First-principles data

formula & space group & case & theory & remark & result & expt. \\
\hline
spinel CdSc$_{2}$Se$_{4}$ & - & - & HSE06 with spin-orbit coupling where it matters, at 300 K & - & HSE06 hole DOS mass 0.97 m0 & - \\
Ho$_{3}$NiSi$_{2}$ & Pnma & - & r²SCAN & - & cell volume per atom 21 A^3/atom & - \\
KAuI3 & P21/c & - & r2SCAN+rVV10 & - & magnetic moment per atom 0.0 μB/atom & - \\
CoCu47Sn16 & Cm & - & r²SCAN & - & magnetic moment per atom 0.0 μB/atom & - \\
Fe$_{3}$Co$_{4}$Ge$_{2}$ & P$\bar{3}$m1 & - & r²SCAN & - & cell volume per atom 12 A^3/atom & - \\
Mn$_{2}$Ti$_{3}$O$_{8}$ & C2/m & - & r2SCAN+U+rVV10 & - & cell volume per atom 11 A^3/atom & - \\
Ra$_{2}$Ti$_{3}$Ta$_{4}$O$_{18}$ & P2$_{1}$/c & - & r²SCAN & - & density 7.62 g/cm3; decomposition energy (negative if stable) -10 meV atom⁻¹; cohesion energy 6.98 eV per atom & - \\
ZrRh2Cu & P4/mmm & - & r²SCAN & - & degree of current spin polarization (negative when minority-spin dominated) 0.00 %; ω$_{p}$,min over all directions 3.75 eV; maximum plasma frequency over all directions 4.61 eV; ρλ product 11.6 10⁻¹⁶ Ω m²; (ρλ)_min (best transport axis) 9.9 10⁻¹⁶ Ω m²; resistivity–mean free path product along the least favorable axis 17.7 10⁻¹⁶ Ω m² & - \\
LaBi$_{3}$O$_{4}$Br$_{4}$ & Amm2 & - & HSE & - & theoretical E$_{gap}$ 3.1 eV & - \\
Ru$_{5}$PtGa$_{6}$(101) slab & Immm & - & RPBE & - & γ$_{surf}$ 1.7 J/m² & - \\
ordered HgTe$_{0.75}$S$_{0.25}$ & P$\bar{4}$m2 & - & r2SCAN+rVV10 & - & magnetic moment per atom 0.0 μB/atom & - \\
Ru2IrO6 & P321 & (10-10) surface, slab: large & BEEF-vdW, on RPBE's structures & - & adsorption energy ΔE_S calculated with the BEEF-vdW functional -0.33 eV & - \\
Ca$_{35}$RuN$_{12}$Te$_{18}$(010) slab & P1 & - & r2SCAN+rVV10 & may be polar & γ$_{surf}$ 0.9 J/m² & - \\
Hf4AuC2N & R-3m & interstitial H & r²SCAN & - & binding energy for single-H insertion 0.30 eV; ΔV$_{rel}$(H_i) 3.3 Å³; net spin moment change of the simulation cell after inserting one hydrogen atom 0.00 μ_B & - \\
Mn$_{13}$Fe$_{2}$ & P$\bar{1}$ & - & r²SCAN & - & magnetic moment per atom 0.0 μB/atom & - \\
Na4WO5 & P-1 & (01-2) surface & r²SCAN & - & γ$_{surf}$ 0.7 J/m² & - \\
cubic perovskite CaTiO$_{3}$ & - & - & r²SCAN & - & cell volume per atom 11 A^3/atom & CaTiO3 (Pnma): volume 11.18 Å³/atom (diffraction) \\
KNaSi$_{2}$O$_{5}$ & P2$_{1}$/c & - & r²SCAN & - & ΔE$_{f}$ -2.7 eV per atom & - \\
Sb$_{3}$O$_{2}$F$_{5}$ & P2/c & - & HSE06+D3 & - & cell volume per atom 17 A^3/atom & volume 16.76 Å³/atom (diffraction) \\
Nb4WSi3 & I4/mcm & - & r²SCAN & - & mean formation energy of a set of vacancies 1.82 eV & - \\
LiGaSe$_{2}$(010) slab & Pna2$_{1}$ & - & r2SCAN+rVV10 & - & ionization energy 6.3 eV & - \\
Zr$_{5}$Se$_{8}$ & Cm & - & r2SCAN+rVV10 & - & cell volume per atom 24 A^3/atom & - \\
Mn$_{2}$Ga$_{5}$ & P4/mbm & - & r²SCAN & - & elongation of the crystal's equilibrium form 1.111; flatness of the Wulff polyhedron 1; Wulff area fraction of the main facet family 29 %; average surface energy γ$_{avg}$ of the Wulff particle 1.05 J/m²; formation energy at a particle size of 5 nm -0.026 eV per atom; Wulff crystal sphericity 0.95 & - \\
zinc-blende InAs & F-43m & - & r2SCANh & - & theoretical direct gap E$_{g}$^dir 0.53 eV; density 5.58 g/cm3; decomposition energy (negative if stable) -340 meV atom⁻¹ & band gap 0.36 eV (cubic, 300 K), density 5672 kg/m³ (cubic -43m) \\
chalcopyrite ZnGeAs2 & I-42d & - & r²SCAN & - & density 5.30 g/cm3; decomposition energy (negative if stable) -61 meV atom⁻¹; cohesion energy 2.99 eV per atom & density 5.32 g/cm³ (chalcopyrite) \\
Mn2Co3Si & P-3m1 & - & r²SCAN & - & bulk modulus 226 GPa & - \\
MnFe$_{3}$Al$_{4}$ & P4/mmm & - & r²SCAN & - & density 5.25 g/cm3; decomposition energy (negative if stable) -11 meV atom⁻¹; cohesion energy 4.23 eV per atom; Fermi-level density of states 0.32 per eV per atom & - \\
Ti$_{16}$GaSi$_{31}$ & C2 & dilute Ga impurity & r²SCAN & - & solution energy E$_{sol}$ of the solute 0.49 eV; enthalpy of solution of the dopant at saturation 0.49 eV; change in supercell volume induced by a single dopant atom 3.5 Å³; vacancy–solute binding energy E$_{b}$ 0.31 eV & - \\
Nb$_{2}$Ni$_{3}$Ga(0001) slab & P6$_{3}$/mmc & - & RPA, on RPBE's structures & - & RPA adsorption energy of CO -1.47 eV & - \\
Ni$_{8}$ZnSi$_{2}$(031) slab & Immm & no spin & r²SCAN & - & γ$_{surf}$ 2.3 J/m² & - \\
Sc$_{2}$SiTe(10$\bar{1}$4) slab & R$\bar{3}$m & - & r2SCAN+rVV10 & - & γ$_{surf}$ 0.8 J/m² & - \\
Hg2Ir2O7 & Fd-3m & - & r²SCAN & the magnetic order is undecided & largest local moment 0.23 μ_B; volume magnetization μ$_{0M}$ 0.10 T; absolute value of the spin polarization at E$_{F}$ 3 %; FM stabilisation energy against the most favourable competing order 6 meV per magnetic atom & - \\